DFT results

Calculations on CoNi3 in P63/mmc, #194 with DFT (PBEsol) yield a volume of 10 Å³ per atom.
Calculations on Sn4S5Se3 in P3m1, #156 (under biaxial strain of +2% in the (0001) plane) with PBE+D3(BJ) yield a hole mass (harmonic mean over directions) of 0.691 m_e, an energy relative to the unstrained cell of 7.463 meV/atom and a mean in-plane stress, positive in tension of 2.534 GPa.
Calculations on SnGe3Si2N8 in Pm (+0.8% biaxial strain in the (001) plane) with DFT (PBEsol) yield a volume of 12 Å³ per atom.
With DFT (PBEsol), we obtain for orthorhombic magnesium metasilicate perovskite a volume of 8 Å³ per atom. As measured, it has a volume of 8.14 Å³/atom (298 K, diffraction).
With HSE06@PBE, we obtain for ZrO2 (zirconium(IV) oxide) in P42/nmc, #137 (under biaxial strain of +1.2% in the (001) plane) a calculated band gap of 5.8 eV. In the lab, unstrained ZrO2 (tetragonal, P42/nmc) shows a band gap of 5.8 eV.
Calculations on Nb4V2C3N3 in P3m1 (+2% biaxial strain in the (11-20) plane) with DFT (PBEsol) yield a volume of 10 Å³ per atom.
With PET-OMat-S (machine-learned potential), we obtain for TiAg3Al8 in C222, #21 a formation energy of 0.1 eV per atom.
Calculations on CoWP in Pnma, #62 with r2SCAN meta-GGA yield a volume of 12 Å³ per atom.
With DFT (PBE), we obtain for YScMn2O6 in P-3m1 (remark: not the ground state) a lattice constant a of 3.508 Å, a lattice constant c of 11.32 Å, a density of 4.674 g/cm³ and a mean distance to the nearest neighbour of 1.983 Å.
Calculations on GaAlP2 in R3m with DFT-LDA yield a lowest optical phonon at the zone centre (negative if imaginary) of 91.76 cm⁻¹.
With rev-vdW-DF2, we obtain for GeSnO2 in P4mm, #99 (same cell size and shape as CdSnO2) a calculated band gap of 1.2 eV.
Calculations on Ca2Mg2HfScGe4 in Amm2 (+0.8% biaxial strain in the (001) plane) with PBEsol+SOC yield a density of states within about 0.2 eV of the Fermi level of 0.363 states/eV per atom.
Calculations on Ag3Ni in Pm-3m, #221 with DFT (PBEsol) yield a Poisson's ratio (Hill average) of 0.373, a longitudinal speed of sound in a polycrystal of 4.211 km/s, a transverse speed of sound in a polycrystal of 1.892 km/s and an elastic Debye temperature of 257.3 K.
With PET-OMat-S (machine-learned potential), we obtain for Hf2S2SeTe in P3m1, #156 (remark: doubtful: it includes the strain energy of another functional's geometry) a formation energy of -1.3 eV per atom.
With mBJ, we obtain for SrPbZr2O6 in I-42m, #121 (under biaxial strain of -3% in the (001) plane) a mean electron effective mass of 0.88 electron masses.
Calculations on CoNiGeSi in Pm, #6 with PET-OMat-S (machine-learned potential) yield a volume of 13 Å³ per atom.
With r2SCAN meta-GGA, we obtain for TlNiFeF6 in C2/c, #15 a largest spin moment on one atom of 4.260 μB.
With r2SCAN meta-GGA, we obtain for NdOCl (neodymium oxide chloride) in Cmme, #67 (remark: doubtful) a hole mass (harmonic mean over directions) of 5.094 m_e.
With SevenNet-0 (machine-learned potential), we obtain for Ba3Y2O5F2 in I4/mmm (remark: without LO-TO splitting) a highest zone-center phonon frequency of 644 cm⁻¹.
With r2SCAN meta-GGA, we obtain for Hf3ZrTiN5 in Imm2, #44 a formation energy of -2.0 eV per atom.
Calculations on MgZnO2 in P3m1 with PET-OMat-S (machine-learned potential) (remark: without LO-TO splitting) yield a highest zone-center phonon frequency of 516 cm⁻¹.
Calculations on GaInAl2N4 in P2/m with DFT (PBEsol) yield an elastic Debye temperature of 738.6 K.
Calculations on MoVN2 in P4/mmm, #123 with DFT (PBE) yield a volume of 10 Å³ per atom.
With DFT (PBE), we obtain for Fe2PtPd3Ni2 in Amm2 a net magnetic moment of 1.2 μB per atom.